Calculations on Tb<sub>4</sub>GaSbS<sub>9</sub> (space group Aea2) with HSEsol yield an atomic volume of 21.3 Å^3/atom. Experimentally, Tb4GaSbS9 (Aea2) has a volume of 21.94 Å³/atom (293 K, diffraction).